Calculations on In2CuAgTe4 [I-4, tetragonal] (external pressure of 4 GPa) with DFT (PBEsol) (remark: without LO-TO splitting) yield a highest-frequency Γ mode without LO–TO splitting of 202 1/cm.

Calculations on YGaCO [R-3m] (-1.5% uniaxial strain along [1-100]) with DFT (PBEsol) yield a strain energy per atom of 2.587 meV/atom and a stress along the uniaxial loading direction (positive for tension) of -4.126 GPa.

With DFT (PBEsol), we obtain for PbSn2Ca3Te6 [C2/m, monoclinic] a calculated lowest direct bandgap of 0.409 eV.

With hybrid DFT (HSE06), we obtain for Co2Ba2OSe2F2 [I4/mmm, tetragonal] a net spin moment of 0.67 μB/atom.

Calculations on Cd2SeTe [P3m1, trigonal] with optB88-vdW yield a volume of 33.1 Å³ per atom.

With r2SCAN+SOC, we obtain for CaBa4Te5 [I4/mmm, tetragonal] (cell parameters taken from Sr4CaTe5) a calculated band gap of 1.30 eV.

Calculations on AuCaBaAs [F-43m, cubic] with TM yield a calculated lowest direct bandgap of 0.841 eV.

With DFT (r2SCAN), we obtain for SnAu2Ba2SbGe4 [Amm2, orthorhombic] (remark: without LO-TO splitting) a highest-frequency Γ mode without LO–TO splitting of 189 1/cm.

Calculations on ZnSn2PbS4 [Cm, monoclinic] (+3% isotropic strain within the (100) plane) with hybrid DFT (HSE06) yield a volume of 26.5 Å³ per atom.

Calculations on La2NaC3O9F [P-6m2, hexagonal] with hybrid DFT (HSE06) yield a calculated lowest direct bandgap of 6.016 eV.

With hybrid DFT (HSE06), we obtain for AlGaZnS2O2 [C2, monoclinic] (+1% isotropic strain within the (001) plane) a volume of 16.8 Å³ per atom.

With DFT (r2SCAN), we obtain for In3Al2N5 [I-4m2] a volume of 13.3 Å³ per atom.

Calculations on W8AlGa3 [Immm] with PET-MAD-S 1.6 (machine-learned potential) yield an enthalpy of formation of 0.08 eV atom⁻¹.

With hybrid DFT (HSE06), we obtain for InVHf2 [P4/mmm, tetragonal] an enthalpy of formation of -0.12 eV atom⁻¹.

With HSE03, we obtain for Zr3In [P63/mmc] a compression modulus of 101 GPa.

Calculations on PtHf3S3Se5 [P3m1, trigonal] (-1% isotropic strain within the (0001) plane) with r2SCAN+rVV10 yield a frequency of the lowest Γ-point optical mode (negative values denote imaginary frequencies) of 16.34 1/cm.

With DFT (PBEsol), we obtain for NbPO5 [P4/nmm, tetragonal] an enthalpy of formation of -2.54 eV atom⁻¹.

Calculations on HfCdCu2Se2Te2 [Fmm2, orthorhombic] (-0.5% isotropic strain within the (001) plane) with DFT (r2SCAN) (remark: without LO-TO splitting) yield a highest-frequency Γ mode without LO–TO splitting of 228 1/cm.

With DFT (r2SCAN), we obtain for ZrBaN2 [P4/nmm, tetragonal] an enthalpy of formation of -1.54 eV atom⁻¹.

Calculations on Cu2GeTe3 [Imm2, orthorhombic] with MS-B86bl yield a DOS near E_F (about ±0.2 eV) of 0.165 states/eV per atom.

With PET-MAD-S 1.6 (machine-learned potential), we obtain for ZnSb2 [Pna21, orthorhombic] a volume of 31.2 Å³ per atom.

With r2SCAN+D3(BJ), we obtain for BiSBr [P63mc] (remark: without LO-TO splitting) a highest-frequency Γ mode without LO–TO splitting of 264 1/cm. Experimentally, BiSBr (Pnma) has a highest zone-centre phonon of 286.7 cm⁻¹ (Raman spectroscopy).

Calculations on Rb4Au4Se2TeS [Imm2] (at 6 GPa) with WC yield a calculated lowest direct bandgap of 2.200 eV.

With r2SCAN+rVV10, we obtain for CoGe2N2S2 [C2/m, monoclinic] (external pressure of 2 GPa) a frequency of the lowest Γ-point optical mode (negative values denote imaginary frequencies) of 146.0 1/cm.